[HSE06] rhombohedral lanthanum aluminium oxide (space group R-3c, No. 167): calculated largest gap near EF = 5.332 eV, calculated energy of the lowest unoccupied state relative to the highest occupied state = 5.332 eV [measured: band gap = 5.5 eV (rhombohedral perovskite, single crystal, 300 K, VUV optical absorption)]
[TPSS] Mg7PTe8 (space group Cm, No. 8), well-separated dopants: calculated largest gap near EF = 0.698 eV, calculated energy of the lowest unoccupied state relative to the highest occupied state = 0.698 eV
[HSE06] Al2InSc3N6 (space group P-3m1, No. 164): calculated largest gap near EF = 2.294 eV, calculated energy of the lowest unoccupied state relative to the highest occupied state = 2.294 eV
[PBE0@PBE] AlGaInN3 (space group P3m1, No. 156): calculated largest gap near EF = 2.599 eV, calculated energy of the lowest unoccupied state relative to the highest occupied state = 2.599 eV
[HSE06] Zn2OS (space group I-42d, No. 122), Se at the O position (SeO), substitution level 1/10: calculated largest gap near EF = 2.346 eV, calculated energy of the lowest unoccupied state relative to the highest occupied state = 2.346 eV [measured: ZnO0.5S0.5 (alloy): band gap = 2.6 eV (film)]
[HSE06] GaMn2InO6 (space group R3, No. 146), F at the O position (FO) (3-fold site), substitution level 1/24: calculated largest gap near EF = 1.430 eV, calculated energy of the lowest unoccupied state relative to the highest occupied state = 1.430 eV, total magnetization of the cell = 33 μ_B, maximum local spin moment = 4.286 μ_B
[HSE06] Al6AsSb5 (space group Pmm2, No. 25), Sn at the Al position (SnAl) (site 2 of 4), substitution level 1/24: calculated largest gap near EF = 1.253 eV, calculated energy of the lowest unoccupied state relative to the highest occupied state = 0.000 eV
[HSE06] potassium pentavanadate (space group P31m, No. 157), N at the O position (N_O) (site 1 of 4), substitution level 1/28 (remark: doubtful): calculated largest gap near EF = 1.662 eV
[SCAN+rVV10] In3Se2S (space group P3m1, No. 156): calculated largest gap near EF = 0.792 eV, calculated energy of the lowest unoccupied state relative to the highest occupied state = 0.792 eV
[HSE12s] OsRuSrO6 (space group P312, No. 149), N at the O position (NO), dopant: N, 16.7% (remark: doubtful: the k-points may have missed a band edge, or a crossing of bands): calculated largest gap near EF = 1.251 eV, calculated energy of the lowest unoccupied state relative to the highest occupied state = 1.251 eV
[r2SCAN] melilite-type V2CoK2O7, F at the O position (F_O) (next to 2 V), substitution level 1/14: calculated largest gap near EF = 1.093 eV, calculated energy of the lowest unoccupied state relative to the highest occupied state = 0.072 eV
[HSE06] Na2B2Se7 (space group P-1), K substituting for Na, 1 in 8 (remark: doubtful: the cell isn't fully relaxed): calculated largest gap near EF = 2.558 eV, calculated energy of the lowest unoccupied state relative to the highest occupied state = 2.558 eV